PBE+D3(BJ) predicts that BiVSe4 [P-6m2] (+1.5% biaxial strain in the (0001) plane, other dimensions held) has a net spin moment of 0.17 μB/atom. GGA-PBE predicts that CdGdHgPt [F-43m] (+1.6% uniaxial strain along [111]) has a net spin moment of 1.79 μB/atom. r²SCAN gives RbNa2Fe2F7 [I4/mmm] a net spin moment of 0.00 μB/atom. DFT-LDA gives CsF6KMo [F-43m] (+2.4% uniaxial strain along [111], other dimensions held) a net spin moment of 0.22 μB/atom. r²SCAN predicts that Ce3Tl [Pm-3m] (+1% biaxial strain in the (001) plane) has a net spin moment of 1.22 μB/atom. r²SCAN predicts that MgV2O4 [I41/amd] (+1% biaxial strain in the (001) plane) has a net spin moment of 0.00 μB/atom. WC gives FeMnNi6 [P4/mmm] a net spin moment of 1.22 μB/atom. r²SCAN gives Mn2AlB2 MAB phase [Cmmm] (spins ferromagnetic) a net spin moment of 0.18 μB/atom. GGA-PBE gives CoCuNb2 [P4/mmm] (-2% uniaxial strain along [110]) a net spin moment of 0.00 μB/atom. GGA-PBE gives O3PbRu [Pm-3m] a net spin moment of 0.30 μB/atom. LDA (VWN) predicts that FeNi [R-3m] has a net spin moment of 1.47 μB/atom. Experiment gives Fe0.5Ni0.5 (alloy, Fm-3m) a saturation moment per atom of 1.65 μB (magnetisation). WC predicts that Ni has a net spin moment of 0.67 μB/atom. In experiments on Ni (Fm-3m), the saturation moment per atom is 0.6 μB (bulk value).